Relaxed structures from a DFT study of Ba on B's site in BN (F-43m)

They can include metastable forms and reference structures, such as a clean host or a free molecule. Learned potentials proposed many of the starting structures, and made any amorphous part.

A periodic cell (B63BaN64, charge +3, net moment 2 μB), relaxed in HSE06 with forces of up to 0.13 eV/Å left:
128
Lattice="-7.2194 0 7.2194 0 7.2194 7.2194 -7.2194 7.2194 0" pbc="T T T"
B -3.614 3.607 0.016
Ba -7.221 7.226 0.027
B -1.819 3.617 1.813
B -3.602 5.401 1.813
N -2.711 2.704 2.703
N -4.516 4.508 2.703
N -6.325 6.319 2.698
N -8.119 8.113 2.698
B -3.614 0.013 3.609
B -5.409 1.811 3.597
B -1.821 1.813 3.619
B -7.207 3.606 3.608
B -3.614 3.606 3.607
B -0.021 3.607 3.609
B -9.034 5.406 3.635
B -5.406 5.399 3.619
B -1.818 5.401 3.597
B -7.223 7.216 3.622
B -3.613 7.199 3.608
B -5.412 9.027 3.636
N -4.515 2.704 4.507
N -6.316 4.508 4.51
N -2.712 4.508 4.507
N -8.125 6.314 4.508
N -4.516 6.309 4.509
N -9.93 8.123 4.51
N -6.321 8.118 4.508
N -8.13 9.923 4.509
B -0.003 5.327 5.326
B -1.895 7.218 5.323
B -3.605 1.811 5.404
B -9.034 3.635 5.405
B -5.409 3.615 5.404
B -1.819 3.597 5.404
B -10.805 5.405 5.405
B -7.22 5.416 5.415
B -3.622 5.401 5.404
B -9.023 7.219 5.415
B -5.423 7.212 5.415
B -7.226 9.016 5.415
B -3.642 9.028 5.405
B -5.412 10.797 5.405
N -6.328 2.699 6.319
N -8.126 4.511 6.311
N -4.517 4.51 6.309
N -9.928 6.313 6.311
N -6.321 6.314 6.311
N -2.707 6.32 6.318
N -11.739 8.111 6.319
N -8.126 8.118 6.311
N -4.518 8.119 6.311
N -9.929 9.922 6.309
N -6.32 9.921 6.311
N -8.12 11.731 6.318
B -5.328 1.891 7.22
B -7.224 3.625 7.216
B -3.613 3.607 7.202
B -1.898 5.321 7.218
B -9.023 5.416 7.22
B -5.423 5.416 7.213
B -10.814 7.215 7.216
B -7.223 7.216 7.216
B -3.632 7.216 7.215
B -9.024 9.016 7.214
B -5.423 9.016 7.22
B -1.897 9.108 7.215
B -7.223 10.807 7.215
B -5.333 12.544 7.217
N -8.119 2.701 8.112
N -9.929 4.51 8.121
N -6.321 4.51 8.117
N -11.737 6.319 8.113
N -8.125 6.314 8.116
N -4.518 6.314 8.117
N -9.929 8.119 8.117
N -6.321 8.118 8.116
N -2.709 8.112 8.112
N -8.126 9.921 8.117
N -4.517 9.922 8.121
N -11.691 9.968 8.123
N -9.974 11.684 8.123
N -6.327 11.73 8.113
N -13.226 8.43 8.418
N -8.434 13.223 8.409
B -5.411 3.636 9.028
B -7.227 5.416 9.017
B -3.641 5.405 9.027
B -9.024 7.212 9.017
B -5.423 7.22 9.017
B -10.804 9.028 9.028
B -7.22 9.016 9.017
B -3.625 9.03 9.032
B -9.034 10.798 9.027
B -5.409 10.814 9.032
B -7.219 1.892 9.109
B -12.546 7.219 9.109
B -1.9 7.213 9.108
B -7.225 12.54 9.106
N -8.129 4.509 9.922
N -9.93 6.31 9.922
N -6.32 6.313 9.92
N -8.127 8.119 9.92
N -4.517 8.122 9.922
N -9.93 9.924 9.92
N -6.317 9.922 9.922
N -11.735 11.729 9.92
N -11.691 8.126 9.966
N -13.532 9.968 9.966
N -8.132 11.686 9.964
N -9.973 13.527 9.965
B -5.411 5.405 10.797
B -7.224 7.216 10.808
B -9.035 9.028 10.797
B -10.833 10.826 10.827
N -8.121 6.319 11.73
N -9.973 8.127 11.684
N -6.327 8.113 11.73
N -11.737 9.922 11.727
N -8.133 9.965 11.685
N -13.532 11.687 11.685
N -9.929 11.73 11.727
N -11.694 13.526 11.686
B -5.335 7.213 12.545
B -7.227 9.105 12.543
N -8.425 8.411 13.235
N -13.249 13.236 13.24
N -9.974 9.967 13.524
N -11.693 11.686 13.525

A periodic cell (B63BaN64, charge +2, net moment 1 μB), relaxed in HSE06 with forces of up to 0.24 eV/Å left:
128
Lattice="-7.2194 0 7.2194 0 7.2194 7.2194 -7.2194 7.2194 0" pbc="T T T"
B -3.61 3.608 0.007
Ba -7.166 7.265 0.306
B -1.81 3.614 1.805
B -3.6 5.406 1.808
N -2.708 2.701 2.695
N -4.517 4.511 2.696
N -6.326 6.331 2.695
N -8.105 8.11 2.691
B -3.62 0.008 3.615
B -1.813 1.81 3.608
B -7.214 3.598 3.616
B -3.613 3.606 3.6
B -0.01 3.623 3.621
B -9.033 5.406 3.637
B -5.409 5.404 3.611
B -1.814 5.406 3.596
B -7.218 7.219 3.624
B -3.598 7.21 3.621
B -5.399 9.037 3.648
N -4.514 2.705 4.5
N -6.317 4.512 4.504
N -2.715 4.505 4.497
N -8.122 6.316 4.509
N -4.52 6.311 4.502
N -9.924 8.123 4.503
N -6.316 8.123 4.511
N -8.126 9.921 4.502
B -3.601 1.811 5.397
B -9.024 3.622 5.413
B -5.412 3.614 5.398
B -1.816 3.595 5.394
B -10.812 5.415 5.412
B -7.217 5.415 5.415
B -3.627 5.403 5.395
B -9.021 7.222 5.414
B -5.419 7.214 5.414
B -7.224 9.02 5.414
B -3.624 9.022 5.41
B -5.415 10.813 5.412
N -6.313 2.706 6.318
N -8.119 4.513 6.314
N -4.518 4.509 6.303
N -9.923 6.319 6.314
N -6.319 6.315 6.312
N -2.729 6.302 6.301
N -11.724 8.128 6.316
N -8.122 8.121 6.312
N -4.518 8.118 6.312
N -9.927 9.923 6.303
N -6.322 9.923 6.312
N -8.136 11.717 6.304
B -5.291 1.925 7.208
B -7.211 3.622 7.214
B -3.606 3.614 7.199
B -1.92 5.307 7.186
B -9.019 5.417 7.22
B -5.419 5.414 7.212
B -10.811 7.228 7.214
B -7.221 7.218 7.217
B -3.631 7.206 7.207
B -9.023 9.021 7.212
B -5.421 9.018 7.218
B -7.232 10.81 7.209
N -8.103 2.702 8.11
N -9.926 4.511 8.118
N -6.313 4.515 8.12
N -11.729 6.333 8.113
N -8.122 6.316 8.117
N -4.519 6.311 8.117
N -9.922 8.126 8.12
N -6.32 8.119 8.117
N -2.714 8.105 8.107
N -8.127 9.922 8.117
N -4.517 9.924 8.117
N -11.665 9.993 8.133
N -9.981 11.677 8.126
N -6.334 11.729 8.108
N -8.459 13.21 8.304
N -13.155 8.483 8.381
B -5.397 3.651 9.036
B -7.222 5.417 9.02
B -3.642 5.402 9.03
B -9.02 7.216 9.021
B -5.422 7.218 9.019
B -10.787 9.042 9.038
B -7.221 9.018 9.02
B -3.621 9.026 9.023
B -9.037 10.798 9.03
B -5.412 10.817 9.025
B -7.189 1.938 9.119
B -12.497 7.247 9.122
B -1.927 7.192 9.089
B -7.247 12.519 9.09
N -8.125 4.509 9.919
N -9.928 6.312 9.919
N -6.319 6.315 9.921
N -8.124 8.12 9.922
N -4.516 8.121 9.919
N -9.92 9.927 9.935
N -6.319 9.924 9.919
N -11.732 11.738 9.935
N -11.671 8.137 9.983
N -13.518 9.985 9.981
N -8.136 11.689 9.964
N -9.973 13.524 9.967
B -5.414 5.415 10.817
B -7.225 7.215 10.815
B -9.027 9.022 10.821
B -5.414 9.026 10.817
B -10.827 10.831 10.838
N -8.129 6.312 11.715
N -9.963 8.118 11.697
N -6.324 8.116 11.721
N -11.729 9.93 11.74
N -8.123 9.953 11.704
N -13.536 11.704 11.704
N -9.926 11.732 11.736
N -11.704 13.536 11.704
B -7.232 5.362 12.567
B -9.084 7.222 12.567
B -5.37 7.215 12.566
B -7.243 9.055 12.574
N -8.339 8.287 13.3
N -13.339 13.318 13.288
N -9.958 9.956 13.53
N -11.705 11.705 13.53
B -9.083 9.063 14.397
B -12.583 12.575 14.416

A periodic cell (B63BaN64, charge +1), relaxed in HSE06 with forces of up to 0.12 eV/Å left:
128
Lattice="-7.2194 0 7.2194 0 7.2194 7.2194 -7.2194 7.2194 0" pbc="T T T"
B -1.813 3.606 1.803
B -3.613 5.406 1.803
N -2.713 2.696 2.695
N -4.523 4.506 2.695
N -6.32 6.339 2.694
N -8.099 8.118 2.694
B -1.813 1.801 3.606
B -3.62 3.599 3.601
B -0.008 3.625 3.627
B -9.026 5.413 3.621
B -5.417 5.406 3.606
B -1.821 5.398 3.59
B -7.215 7.223 3.617
B -3.594 7.211 3.627
B -5.391 9.048 3.658
N -4.524 2.695 4.506
N -6.321 4.508 4.507
N -2.723 4.496 4.495
N -8.121 6.317 4.509
N -4.523 6.307 4.502
N -9.93 8.117 4.506
N -6.313 8.125 4.513
N -8.131 9.916 4.502
B -0.019 5.337 5.34
B -1.883 7.198 5.338
B -3.614 1.801 5.407
B -9.026 3.621 5.413
B -5.418 3.605 5.407
B -1.822 3.587 5.398
B -10.817 5.412 5.413
B -7.219 5.414 5.414
B -3.632 5.397 5.398
B -9.024 7.219 5.414
B -5.418 7.213 5.413
B -7.225 9.02 5.413
B -3.62 9.021 5.409
B -5.417 10.819 5.409
N -6.32 2.696 6.337
N -8.121 4.511 6.316
N -4.523 4.503 6.306
N -9.927 6.317 6.316
N -6.32 6.314 6.313
N -2.739 6.293 6.292
N -11.742 8.118 6.337
N -8.125 8.119 6.313
N -4.517 8.117 6.309
N -9.935 9.915 6.306
N -6.321 9.921 6.309
N -8.145 11.699 6.293
B -7.215 3.618 7.223
B -3.594 3.625 7.211
B -1.884 5.335 7.196
B -9.024 5.414 7.22
B -5.418 5.412 7.214
B -10.821 7.223 7.223
B -7.223 7.216 7.217
B -3.625 7.202 7.203
B -9.026 9.02 7.214
B -5.421 9.017 7.215
B -1.871 9.041 7.177
B -7.236 10.813 7.203
B -3.613 10.825 7.22
B -5.399 12.569 7.176
B -12.5 9.156 7.269
Ba -14.243 7.421 7.43
N -8.1 2.697 8.117
N -9.93 4.508 8.116
N -6.313 4.514 8.125
N -11.741 6.338 8.117
N -8.125 6.314 8.118
N -4.517 6.31 8.116
N -9.924 8.125 8.125
N -6.322 8.117 8.116
N -2.716 8.105 8.103
N -8.128 9.921 8.116
N -4.518 9.92 8.115
N -11.647 10.01 8.144
N -9.963 11.694 8.114
N -6.333 11.723 8.103
N -8.367 13.291 8.223
N -13.147 8.507 8.498
B -5.391 3.658 9.05
B -7.226 5.412 9.022
B -3.62 5.409 9.023
B -9.026 7.213 9.022
B -5.421 7.214 9.018
B -1.873 7.177 9.041
B -7.224 9.017 9.018
B -3.62 9.017 9.019
B -9.03 10.818 9.023
B -5.421 10.818 9.018
B -7.261 12.566 9.04
B -10.78 9.048 9.05
B -12.498 7.269 9.156
B -14.388 9.159 9.157
N -8.131 4.503 9.916
N -9.935 6.307 9.916
N -6.321 6.31 9.921
N -8.128 8.117 9.921
N -4.519 8.116 9.919
N -9.91 9.937 9.937
N -6.323 9.92 9.919
N -11.721 11.748 9.937
N -8.125 11.707 9.948
N -9.951 13.533 9.948
N -11.647 8.14 10.009
N -13.518 10.01 10.009
B -5.417 5.409 10.821
B -7.236 7.202 10.816
B -3.613 7.218 10.826
B -9.03 9.021 10.82
B -5.422 9.017 10.821
B -10.82 10.838 10.838
B -7.22 10.825 10.826
N -8.144 6.294 11.7
N -9.963 8.113 11.694
N -6.334 8.104 11.724
N -11.721 9.936 11.746
N -8.126 9.95 11.706
N -13.546 11.695 11.695
N -9.922 11.736 11.734
N -11.708 13.532 11.705
B -5.399 7.173 12.57
B -7.264 9.04 12.569
N -8.365 8.231 13.295
N -13.425 13.295 13.297
N -9.952 9.95 13.53
N -11.707 11.706 13.53

A periodic cell (B63BaN64, charge -1), relaxed in HSE06 with forces of up to 0.29 eV/Å left:
128
Lattice="-7.2194 0 7.2194 0 7.2194 7.2194 -7.2194 7.2194 0" pbc="T T T"
Ba -7.223 7.222 0.02
N -2.705 2.704 2.703
N -4.515 4.513 2.703
N -6.328 6.327 2.709
N -8.112 8.11 2.708
B -3.61 3.609 3.609
B -5.418 5.418 3.608
B -7.22 7.218 3.612
B -3.611 7.221 3.609
B -9.021 9.019 3.608
B -7.218 10.827 3.61
N -4.515 2.705 4.511
N -6.314 4.513 4.512
N -2.706 4.513 4.512
N -8.125 6.313 4.515
N -4.514 6.314 4.512
N -9.925 8.123 4.513
N -6.315 8.123 4.515
N -8.125 9.923 4.512
B -5.419 3.607 5.418
B -7.219 5.413 5.414
B -3.61 5.417 5.418
B -9.025 7.219 5.415
B -5.415 7.218 5.415
B -10.831 9.02 5.418
B -7.221 9.023 5.414
B -9.021 10.829 5.419
N -6.327 2.71 6.325
N -8.125 4.516 6.313
N -4.515 4.513 6.313
N -9.923 6.313 6.313
N -6.319 6.317 6.317
N -2.712 6.325 6.324
N -11.728 8.112 6.324
N -8.121 8.12 6.316
N -4.517 8.123 6.312
N -9.925 9.923 6.313
N -6.315 9.921 6.312
N -8.113 11.727 6.325
B -7.219 3.611 7.219
B -9.025 5.414 7.221
B -5.415 5.413 7.219
B -10.827 7.219 7.219
B -7.22 7.219 7.22
B -3.613 7.217 7.22
B -9.025 9.024 7.219
B -5.415 9.023 7.219
B -10.83 10.828 7.222
B -7.221 10.825 7.218
B -3.61 10.828 7.218
B -12.571 9.086 7.28
B -9.088 12.571 7.281
N -8.111 2.709 8.109
N -9.926 4.513 8.122
N -6.315 4.516 8.123
N -11.728 6.326 8.11
N -8.121 6.317 8.119
N -4.517 6.313 8.123
N -9.923 8.124 8.122
N -6.318 8.12 8.119
N -2.711 8.111 8.11
N -8.125 9.922 8.123
N -4.515 9.924 8.122
N -11.676 9.981 8.122
N -9.983 11.675 8.122
N -6.328 11.727 8.108
N -13.23 8.427 8.421
N -8.429 13.229 8.421
B -9.02 3.607 9.019
B -10.831 5.418 9.021
B -7.22 5.413 9.025
B -9.025 7.218 9.024
B -5.415 7.219 9.025
B -10.814 9.034 9.035
B -7.22 9.023 9.024
B -3.609 9.019 9.02
B -12.624 10.844 9.034
B -9.036 10.813 9.035
B -5.42 10.83 9.02
B -10.845 12.622 9.035
B -12.572 7.282 9.085
B -14.375 9.086 9.087
B -7.284 12.57 9.086
B -9.088 14.374 9.086
N -8.125 4.512 9.923
N -9.925 6.314 9.923
N -6.315 6.313 9.921
N -8.125 8.123 9.92
N -4.515 8.123 9.923
N -9.927 9.926 9.927
N -6.315 9.925 9.922
N -11.732 11.73 9.926
N -11.678 8.121 9.979
N -13.536 9.98 9.979
N -8.122 11.676 9.98
N -9.982 13.534 9.98
B -9.021 5.417 10.83
B -7.22 7.218 10.827
B -12.624 9.033 10.845
B -9.035 9.033 10.815
B -5.419 9.02 10.829
B -10.829 10.828 10.83
B -7.222 10.829 10.829
B -12.624 12.623 10.815
B -9.035 12.622 10.845
B -10.829 14.436 10.829
N -8.114 6.325 11.724
N -9.982 8.12 11.676
N -6.326 8.111 11.725
N -11.732 9.926 11.73
N -8.123 9.98 11.675
N -13.537 11.676 11.675
N -9.927 11.729 11.731
N -11.677 13.535 11.675
B -9.084 7.282 12.573
B -10.844 9.033 12.624
B -7.283 9.084 12.571
B -12.624 10.814 12.624
B -9.033 10.843 12.625
B -14.376 12.572 12.571
B -10.815 12.623 12.624
B -12.573 14.375 12.572
N -8.419 8.418 13.232
N -13.239 13.237 13.23
N -9.981 9.98 13.535
N -11.678 11.677 13.536
B -9.086 9.084 14.372
B -12.573 12.572 14.373

A periodic cell (B63BaN64, net moment 1 μB), relaxed in HSE06 with forces of up to 0.15 eV/Å left:
128
Lattice="-7.2194 0 7.2194 0 7.2194 7.2194 -7.2194 7.2194 0" pbc="T T T"
B -1.807 3.607 1.802
B -3.612 5.412 1.802
N -2.709 2.7 2.699
N -4.519 4.51 2.699
N -6.324 6.332 2.701
N -8.106 8.114 2.701
B -1.807 1.801 3.608
B -3.614 3.604 3.605
B -0.004 3.616 3.618
B -9.031 5.407 3.625
B -5.418 5.411 3.608
B -1.81 5.409 3.602
B -7.218 7.22 3.614
B -3.603 7.214 3.617
B -5.398 9.04 3.642
N -4.519 2.7 4.509
N -6.318 4.51 4.509
N -2.713 4.505 4.504
N -8.123 6.316 4.512
N -4.518 6.31 4.507
N -9.928 8.12 4.509
N -6.315 8.124 4.514
N -8.128 9.92 4.507
B -3.611 1.801 5.412
B -9.031 3.623 5.408
B -5.418 3.607 5.412
B -1.81 3.601 5.409
B -10.816 5.408 5.408
B -7.219 5.414 5.414
B -3.619 5.408 5.409
B -9.025 7.219 5.414
B -5.416 7.215 5.414
B -7.223 9.023 5.414
B -3.624 9.027 5.405
B -5.412 10.816 5.406
N -6.323 2.703 6.329
N -8.123 4.513 6.314
N -4.518 4.508 6.309
N -9.925 6.316 6.314
N -6.319 6.315 6.314
N -2.722 6.311 6.31
N -11.734 8.116 6.329
N -8.123 8.12 6.314
N -4.516 8.12 6.311
N -9.929 9.92 6.309
N -6.318 9.922 6.311
N -8.127 11.718 6.31
B -7.217 3.613 7.221
B -3.603 3.616 7.215
B -9.025 5.414 7.22
B -5.416 5.413 7.216
B -10.825 7.221 7.221
B -7.221 7.217 7.218
B -3.617 7.21 7.211
B -9.025 9.023 7.216
B -5.418 9.021 7.217
B -7.228 10.822 7.211
B -3.611 10.827 7.218
B -9.095 12.563 7.242
Ba -14.339 7.325 7.339
B -12.535 9.12 7.269
N -8.107 2.703 8.114
N -9.928 4.51 8.119
N -6.314 4.515 8.123
N -11.734 6.331 8.114
N -8.123 6.315 8.119
N -4.517 6.312 8.119
N -9.923 8.124 8.123
N -6.32 8.118 8.118
N -2.711 8.107 8.106
N -8.126 9.922 8.119
N -4.516 9.922 8.118
N -11.664 9.994 8.131
N -9.977 11.681 8.118
N -6.331 11.727 8.106
N -8.411 13.248 8.34
N -13.177 8.476 8.469
B -7.223 5.413 9.024
B -3.624 5.404 9.029
B -9.025 7.216 9.024
B -5.418 7.216 9.022
B -10.797 9.04 9.041
B -7.222 9.021 9.022
B -3.614 9.018 9.019
B -9.035 10.814 9.029
B -5.42 10.825 9.019
B -12.617 10.861 9.041
B -12.534 7.271 9.121
B -14.385 9.122 9.121
B -7.276 12.565 9.065
B -9.093 14.381 9.066
N -8.128 4.508 9.92
N -9.93 6.31 9.92
N -6.318 6.312 9.921
N -8.126 8.12 9.921
N -4.516 8.119 9.921
N -9.921 9.93 9.931
N -6.319 9.922 9.921
N -11.728 11.737 9.931
N -11.664 8.13 9.993
N -13.527 9.993 9.992
N -8.125 11.689 9.967
N -9.969 13.532 9.967
B -7.228 7.211 10.823
B -3.611 7.216 10.828
B -9.034 9.027 10.816
B -5.42 9.018 10.826
B -10.825 10.832 10.834
B -7.222 10.827 10.828
B -12.63 12.624 10.817
N -8.127 6.311 11.716
N -9.976 8.116 11.682
N -6.33 8.108 11.726
N -11.728 9.93 11.736
N -8.125 9.967 11.689
N -13.542 11.683 11.682
N -9.925 11.733 11.732
N -11.69 13.533 11.688
B -9.092 7.244 12.566
B -7.277 9.063 12.568
B -14.411 12.568 12.569
B -12.594 14.379 12.57
N -8.403 8.342 13.253
N -13.314 13.26 13.256
N -9.968 9.968 13.532
N -11.69 11.689 13.532
B -9.091 9.065 14.38
B -12.594 12.569 14.38

A periodic cell (B63BaN64, charge +1), relaxed in DD-RSH-CAM with forces of up to 0.17 eV/Å left:
128
Lattice="-7.2194 0 7.2194 0 7.2194 7.2194 -7.2194 7.2194 0" pbc="T T T"
B -1.813 3.606 1.804
B -3.613 5.406 1.803
N -2.713 2.696 2.695
N -4.523 4.506 2.695
N -6.32 6.34 2.695
N -8.099 8.119 2.695
B -1.813 1.802 3.607
B -3.62 3.599 3.601
B -0.007 3.626 3.627
B -9.026 5.413 3.621
B -5.417 5.406 3.607
B -1.821 5.398 3.59
B -7.215 7.223 3.618
B -3.593 7.212 3.627
B -5.391 9.048 3.659
N -4.523 2.695 4.505
N -6.321 4.508 4.507
N -2.723 4.496 4.495
N -8.121 6.317 4.509
N -4.523 6.307 4.502
N -9.93 8.117 4.507
N -6.313 8.125 4.513
N -8.131 9.916 4.502
B -0.017 5.338 5.34
B -1.883 7.199 5.339
B -3.613 1.801 5.407
B -9.026 3.621 5.413
B -5.418 3.605 5.407
B -1.821 3.587 5.399
B -10.818 5.412 5.413
B -7.219 5.414 5.414
B -3.632 5.397 5.398
B -9.024 7.22 5.415
B -5.418 7.213 5.413
B -7.226 9.02 5.413
B -3.62 9.021 5.409
B -5.418 10.818 5.409
N -6.32 2.697 6.338
N -8.121 4.511 6.316
N -4.523 4.503 6.306
N -9.927 6.317 6.316
N -6.32 6.314 6.312
N -2.74 6.293 6.292
N -11.741 8.119 6.338
N -8.125 8.119 6.313
N -4.518 8.117 6.309
N -9.935 9.916 6.306
N -6.321 9.921 6.309
N -8.145 11.699 6.292
B -7.215 3.618 7.224
B -3.593 3.626 7.212
B -1.883 5.336 7.197
B -9.024 5.414 7.22
B -5.418 5.412 7.214
B -10.821 7.223 7.224
B -7.223 7.216 7.217
B -3.625 7.202 7.203
B -9.026 9.02 7.214
B -5.421 9.017 7.215
B -1.872 9.04 7.176
B -7.237 10.813 7.203
B -3.613 10.825 7.219
B -5.399 12.568 7.175
B -12.498 9.158 7.269
Ba -14.241 7.424 7.434
N -8.1 2.698 8.117
N -9.93 4.508 8.116
N -6.313 4.515 8.125
N -11.741 6.338 8.117
N -8.125 6.314 8.118
N -4.518 6.31 8.116
N -9.924 8.125 8.125
N -6.322 8.117 8.116
N -2.717 8.105 8.103
N -8.128 9.921 8.116
N -4.518 9.92 8.115
N -11.648 10.01 8.143
N -9.963 11.695 8.113
N -6.334 11.722 8.103
N -8.365 13.293 8.22
N -13.148 8.505 8.496
B -5.391 3.659 9.05
B -7.225 5.412 9.022
B -3.62 5.408 9.023
B -9.026 7.213 9.022
B -5.422 7.214 9.018
B -1.874 7.176 9.04
B -10.78 9.048 9.05
B -7.225 9.017 9.018
B -3.62 9.018 9.019
B -9.03 10.818 9.023
B -5.421 10.818 9.019
B -7.262 12.565 9.039
B -12.496 7.269 9.158
B -14.388 9.161 9.159
N -8.131 4.504 9.916
N -9.934 6.307 9.916
N -6.322 6.31 9.92
N -8.128 8.117 9.92
N -4.519 8.116 9.919
N -9.91 9.936 9.936
N -6.323 9.92 9.919
N -11.722 11.747 9.936
N -8.125 11.707 9.948
N -9.951 13.533 9.948
N -11.647 8.139 10.009
N -13.519 10.01 10.008
B -5.418 5.408 10.82
B -7.236 7.202 10.815
B -3.613 7.218 10.826
B -9.03 9.021 10.82
B -5.421 9.017 10.821
B -10.82 10.837 10.838
B -7.22 10.825 10.826
N -8.144 6.294 11.7
N -9.962 8.112 11.695
N -6.335 8.104 11.723
N -11.722 9.936 11.745
N -8.126 9.949 11.706
N -13.547 11.696 11.695
N -9.922 11.736 11.734
N -11.708 13.532 11.705
B -5.4 7.172 12.569
B -7.264 9.039 12.568
N -8.363 8.227 13.297
N -13.428 13.297 13.299
N -9.952 9.95 13.53
N -11.708 11.706 13.53

A periodic cell (B63BaN64, charge -1), relaxed in DD-RSH-CAM with forces of up to 0.31 eV/Å left:
128
Lattice="-7.2194 0 7.2194 0 7.2194 7.2194 -7.2194 7.2194 0" pbc="T T T"
Ba -7.223 7.223 0.021
N -2.705 2.704 2.702
N -4.515 4.513 2.703
N -6.328 6.327 2.709
N -8.112 8.11 2.708
B -3.61 3.609 3.609
B -5.418 5.418 3.609
B -7.22 7.218 3.612
B -9.021 9.019 3.609
B -7.216 10.827 3.61
N -4.515 2.705 4.511
N -6.315 4.513 4.512
N -2.706 4.513 4.512
N -8.125 6.313 4.516
N -4.514 6.315 4.512
N -9.925 8.123 4.512
N -6.315 8.123 4.515
N -8.125 9.923 4.512
B -5.419 3.608 5.418
B -7.219 5.413 5.415
B -3.61 5.417 5.419
B -9.025 7.219 5.415
B -5.415 7.217 5.415
B -10.83 9.02 5.418
B -7.221 9.023 5.414
B -9.021 10.829 5.419
N -6.327 2.71 6.325
N -8.125 4.517 6.313
N -4.515 4.513 6.313
N -9.922 6.313 6.313
N -6.319 6.317 6.317
N -2.713 6.326 6.324
N -11.727 8.111 6.324
N -8.121 8.12 6.316
N -4.517 8.123 6.312
N -9.925 9.923 6.313
N -6.314 9.921 6.312
N -8.113 11.727 6.325
B -7.219 3.611 7.219
B -9.024 5.414 7.221
B -5.415 5.413 7.219
B -10.827 7.219 7.219
B -7.22 7.219 7.22
B -3.613 7.217 7.22
B -9.025 9.024 7.219
B -5.415 9.023 7.219
B -10.83 10.828 7.223
B -7.221 10.825 7.218
B -3.61 10.828 7.216
B -12.571 9.087 7.282
B -9.089 12.57 7.283
N -8.111 2.709 8.109
N -9.926 4.513 8.122
N -6.315 4.517 8.122
N -11.728 6.327 8.11
N -8.121 6.317 8.119
N -4.518 6.313 8.123
N -9.923 8.124 8.122
N -6.318 8.12 8.119
N -2.712 8.111 8.109
N -8.125 9.921 8.123
N -4.515 9.924 8.122
N -11.676 9.981 8.121
N -9.983 11.675 8.121
N -6.329 11.727 8.108
N -13.231 8.427 8.42
N -8.429 13.229 8.421
B -9.02 3.607 9.019
B -10.831 5.418 9.021
B -7.22 5.413 9.025
B -9.025 7.218 9.024
B -5.415 7.219 9.025
B -10.813 9.034 9.036
B -7.22 9.023 9.024
B -3.609 9.019 9.02
B -12.623 10.844 9.034
B -9.036 10.813 9.035
B -5.42 10.83 9.019
B -10.845 12.622 9.035
B -12.572 7.284 9.086
B -14.373 9.087 9.087
B -7.286 12.57 9.086
B -9.089 14.372 9.087
N -8.125 4.512 9.923
N -9.925 6.314 9.923
N -6.315 6.313 9.92
N -8.125 8.123 9.92
N -4.514 8.123 9.923
N -9.927 9.926 9.927
N -6.316 9.925 9.922
N -11.732 11.73 9.926
N -11.678 8.12 9.979
N -13.537 9.98 9.979
N -8.121 11.676 9.98
N -9.982 13.535 9.98
B -9.021 5.417 10.83
B -10.83 7.223 10.829
B -7.22 7.218 10.826
B -12.624 9.034 10.845
B -9.035 9.033 10.815
B -5.42 9.02 10.829
B -10.829 10.828 10.83
B -7.223 10.829 10.829
B -12.624 12.622 10.815
B -9.035 12.622 10.846
B -10.829 14.434 10.829
N -8.113 6.325 11.724
N -9.981 8.12 11.676
N -6.326 8.111 11.724
N -11.732 9.926 11.73
N -8.122 9.98 11.675
N -13.537 11.676 11.675
N -9.927 11.729 11.731
N -11.677 13.536 11.675
B -9.085 7.284 12.572
B -10.844 9.033 12.624
B -7.285 9.084 12.571
B -12.624 10.814 12.624
B -9.033 10.843 12.625
B -14.374 12.572 12.571
B -10.815 12.623 12.624
B -12.573 14.373 12.571
N -8.418 8.418 13.232
N -13.239 13.238 13.23
N -9.981 9.98 13.536
N -11.678 11.677 13.537
B -9.086 9.085 14.371
B -12.573 12.572 14.371
